formula	space group	case	experiment	functional	remark	result
BaPb2Ag3O6	C2/m, #12	-	-	DFT-r2SCAN	-	calculated density 8.268 g/cm3; ⟨dNN⟩ 2.215 Å; length of lattice vector a 9.499 Å; unit cell dimension b 5.983 Å; c-axis length 6.942 Å; conventional unit-cell parameter β 98.53 °
Nb2ZnAl3	R-3m, #166	-	-	WC	-	electronic DOS in a window of about ±0.2 eV centered on the Fermi energy 0.292 states/eV per atom
Te3As4	R-3m, #166	-	-	SCAN+rVV10	-	theoretical bandgap 0.00 eV
TaSnSi6C4Ge4	Amm2	-	-	OFR2	doubtful: it includes the strain energy of another functional's geometry	formation energy per atom 0.32 eV per atom
Ti7Mn2	C2/m, #12	-	-	OFR2	-	formation energy per atom -0.14 eV per atom
CaLa2RhO6	R-3, #148	-	-	PET-OMat-S (machine-learned potential)	-	atomic volume 14.0 Å³/atom
Zr2CrAg	P4/mmm, #123	-	-	MACE-MPA-0 (machine-learned potential)	doubtful: it relaxed to a cell whose proportions differ from the given one's by over 8%	elastic constant C44 33.34 GPa; Poisson's ratio (Voigt–Reuss–Hill average) 0.336; polycrystalline longitudinal elastic wave velocity vl 4.239 km/s; polycrystalline transverse sound velocity 2.106 km/s; Debye temperature from elastic constants 264.5 K
ZnAs2	Pa-3, #205	-	ZnAs2 (P21/c): formation enthalpy -73.61 kJ/mol (emf of a molten-salt cell)	SCAN+rVV10	-	formation energy per atom 0.13 eV per atom
MnI2	C2/m	on the lattice of MnAt2	-	rVV10	doubtful	electron effective mass m* 1.60 m0
Bi3Se3O2	I4/mmm	-	-	GAM	-	hole eff. mass (directional harmonic avg.) 0.790 m0
Cu2HgSiS2TeSe	P1, #1	-3% biaxial strain in the (001) plane	-	PET-OMAD-S (machine-learned potential)	-	elastic strain energy 8.571 meV per atom; half-trace of the in-plane stress tensor (compression negative) -2.135 GPa
Ag5PO4Se	P4/nmm, #129	-	-	DFT-PBEsol	-	atomic volume 15.1 Å³/atom